Simulation summary

rhombohedral AlO3Ti in R3c, #161, +1% uniaxial strain along [1-100] by DFT (PBEsol) → magnetization M 0.20 μB per atom
CdI2-type iron(II) bromide, +2% strain applied along the [11$\bar{2}$0] axis by rev-vdW-DF2 → magnetization M 1.33 μB per atom; vs lab value: unstrained FeBr2 (P-3m1): saturation moment per atom 1.416 μB (in a saturating field, 4.2 K, magnetization above the metamagnetic transition at 3.15 T)
NbNi4Sn in F-43m by WC (remark: doubtful: the smearing may have much effect on the result) → magnetization M 0.00 μB per atom
Co$_{3}$Fe in Pm$\bar{3}$m by PW91 → magnetization M 1.88 μB per atom
Fe$_{2}$IrAl in P4/mmm by DFT (PBE) → magnetization M 1.08 μB per atom
CrFeAs in P$\bar{6}$2m by DFT (PBE) (remark: not the ground state) → magnetization M 0.70 μB per atom
NaFeF3 in Cmcm, spins alternating (010) planes by DFT (PBE) → magnetization M 0.00 μB per atom
Lu$_{2}$CoZrO$_{6}$ in Fm$\bar{3}$m, in the La$_{2}$CoZrO$_{6}$ lattice by DFT (PBE) → magnetization M 0.30 μB per atom
Li3FeB3O7 in P-1 by r2SCAN meta-GGA → magnetization M 0.00 μB per atom
VNbO$_{4}$ in I$\bar{4}$m2, magnetic ordering: ferromagnetic by DFT (PBE) → magnetization M 0.31 μB per atom
MnFePtNi in P4mm, +3% biaxial strain parallel to (100) by DFT-LDA → magnetization M 0.00 μB per atom
MnFe$_{2}$Al in I4/mmm, +2% biaxial strain parallel to (100) by DFT (PBEsol) → magnetization M 0.00 μB per atom; vs lab value: unstrained MnFe2Al (Fm-3m): saturation moment per atom 0.33 μB (spontaneous magnetisation)
murdochite-type Ni6MnO8 in Fm-3m by PBE+U → magnetization M 0.20 μB per atom
Sr$_{3}$VO$_{4}$ in Pm$\bar{3}$m by vdW-DF-C09 → magnetization M 0.00 μB per atom
CoSc$_{2}$SnO$_{6}$ in P$\bar{6}$m2 by DFT (PBEsol) → magnetization M 0.33 μB per atom
Heusler Co$_{2}$MnGa in Fm$\bar{3}$m by DFT-LDA → magnetization M 1.01 μB per atom; vs lab value: saturation moment per atom 1.01 μB (cubic Heusler)